First-principles data

NiRu3 in Pmm2, (001) biaxial strain, ε = +1.5% by DFT-PBEsol → cell volume per atom 12.9 Å3/atom
CuGeO3 in P21/c, +1.5% biaxial strain in the (001) plane by PET-OMAD-S (machine-learned potential) → cell volume per atom 10.4 Å3/atom; vs measured: unstrained CuGeO3 (Pmma): volume = 11.95 Å³/atom (diffraction)
AuPd2Te6 in P-31m, P-31m site ordering, fraction of unlike pairs = 33% by SevenNet-l3i5 (machine-learned potential) → cell volume per atom 25.9 Å3/atom
Zn2Au2Sc3Ge2 in Cm by hybrid DFT (HSE06) → cell volume per atom 18.1 Å3/atom